As measured, CsNaO3Ti (Cmcm) has a = 6.014 Å (powder, Guinier-Simon X-ray diffraction, on the paper's own axes). Calculations on CsNaO₃Ti (Cmcm) with HSE06 yield a lattice constant a of 6.010 Å, a lattice constant b of 11.38 Å, a lattice constant c of 5.605 Å, a density of 4.363 g/cm³, a mean distance to the nearest neighbour of 2.115 Å and a mean distance from Cs to its 22 nearest neighbours of 3.459 Å.
Calculations on S₂Se₂SnTa (P3m1) with r2SCAN+D3(BJ) yield a density of states within about 0.2 eV of the Fermi level of 0.488 states/eV per atom.
With rVV10, we obtain for F₂O₂Pb₂Sr (C2/m) a bulk modulus of 33 GPa.
Calculations on As₂B₃GaSb₂ (Cm) (uniaxially strained by +1% along [010]) with PBEsol yield an energy relative to the unstrained cell of 0.673 meV/atom and a uniaxial stress, positive in tension of 0.919 GPa.
Calculations on Au4SnSiBi4 (Pm) (-0.75% biaxial strain in the (001) plane) with HSE06 yield a volume of 26.1 Å³/atom.
Calculations on CdK₂O₄Ti (I4̄) with PBEsol yield a volume of 17.3 Å³/atom.
Calculations on Ag₅Sr (F4̄3m) with HISS+SOC yield a calculated band gap of 0.00 eV.
Calculations on MgS₄TeZn₄ (R3m) with HSE06 (remark: doubtful: it includes the strain energy of another functional's geometry) yield a formation energy of -0.95 eV/atom.
With optB88-vdW, we obtain for CdI2-type S₂Si (P3̄m1) (uniaxially strained by +0.75% along [112̄0]) an energy relative to the unstrained cell of 0.582 meV/atom and a uniaxial stress, positive in tension of 1.315 GPa.
With rev-vdW-DF2, we obtain for Cd₄S₅Sn (I4/mmm) (at 2 GPa) a density of states within about 0.2 eV of the Fermi level of 0.116 states/eV per atom.
Calculations on Ga₂MgZr (P4/mmm) with r2SCAN (remark: without LO-TO splitting) yield a highest zone-center phonon of 305 cm-1.
Calculations on WMoC2 (Amm2) with MS-PBEl (remark: doubtful: it includes the strain energy of another functional's geometry) yield a formation energy of -0.10 eV/atom.
Calculations on AgCuGe₂N₂O₂ (Pm) with r2SCAN yield a lowest optical phonon at the zone centre (negative if imaginary) of 63.42 cm⁻¹.
With PBEsol, we obtain for Al₃Hf₂MnTi (P6mm) (uniaxially strained by +1% along [112̄0]) a magnetic moment of 0.16 μB/atom.
Calculations on AgGa₂Nb (P4/mmm) with LDA yield a formation energy of -0.23 eV/atom.
Calculations on CdSe₂Zn (Cm) with PBEsol yield a formation energy of -0.60 eV/atom.